First-principles data

Measurements on VIr3 (Pm-3m) find a volume of 13.83 Å³/atom (diffraction).
Q: What does r2SCAN give for Cu3Au-type VIr3?
A: The volume is 14 Å³/atom.

Task: estimate the r2SCAN result for molybdenum osmium hydride (MoOsH) (Pmma, no. 51).
Answer: ratio of the density of states at the Fermi level to its mean on the emptier side 1.22 and mean density of states on the emptier side 0.38 per eV per atom